## Ti7Mn2Cu3O2 (Imma)
r2SCAN results
bulk modulus: 151 GPa

## BaCu5As3 (Cmcm)
r2SCAN results
bulk modulus: 91 GPa

## TaWRe (I4mm)
r2SCAN results
bulk modulus: 305 GPa

## cubic PbPo (Fm-3m)
r2SCAN+rVV10 results
bulk modulus: 42 GPa

## cubic Mn3CoGe (P213)
r2SCAN results
bulk modulus: 119 GPa

## orthorhombic Bi2Se3
r2SCAN+D4 results
bulk modulus: 34 GPa
measured: Bi2Se3 (rhombohedral tetradymite, R-3m): bulk modulus 53 GPa (300 K, high-pressure powder XRD)

## ZrN (P63/mmc)
r2SCAN results
bulk modulus: 259 GPa
measured: ZrN (Fm-3m): bulk modulus 216 GPa (single crystal, from measured single-crystal elastic constants)

## Mg3RuO6 (R-3)
r2SCAN results
bulk modulus: 143 GPa

## tetragonal VMo2Si2 (P4/mbm)
r2SCAN results
bulk modulus: 210 GPa

## NaNbF6 (Fm-3m)
r2SCAN results
bulk modulus: 26 GPa
measured: bulk modulus 14.6 GPa (high-pressure powder diffraction)

## rhombohedral ScPd2Al4 (R-3m)
PBEsol results
bulk modulus: 122 GPa

## orthorhombic MnCo2B2 (Cmmm)
r2SCAN results
bulk modulus: 207 GPa

## monoclinic ordered MnGaAlTe3.5Se0.5 (Pm)
r2SCAN+rVV10 results
bulk modulus: 33 GPa

## orthorhombic LiVMo2N4 (Pnnm)
r2SCAN results
bulk modulus: 263 GPa

## trigonal Rh2TeO6 (P-31m)
r2SCAN+rVV10 results
bulk modulus: 83 GPa

## monoclinic BaMn2N2 (P21/m)
r2SCAN results
bulk modulus: 92 GPa

## monoclinic Mn5Fe (C2/m)
r2SCAN results
bulk modulus: 89 GPa

## hexagonal Na3Ba3GaAs4 (P63mc)
r2SCAN results
bulk modulus: 31 GPa

## Ti2MoMn (Fm-3m)
r2SCAN results
bulk modulus: 133 GPa

## tetragonal MnNi4Be2Ga (P4/mmm)
r2SCAN results
bulk modulus: 179 GPa

## AgHg2FeTe4 (I-42m)
r2SCAN+rVV10 results
bulk modulus: 46 GPa

## FeTaO4 (I41/a)
r2SCAN results
bulk modulus: 231 GPa

## orthorhombic MnNBr (Pmmn)
r2SCAN+rVV10 results
bulk modulus: 53 GPa

## monoclinic ZnBe2Si3N6 (C2)
r2SCAN results
bulk modulus: 229 GPa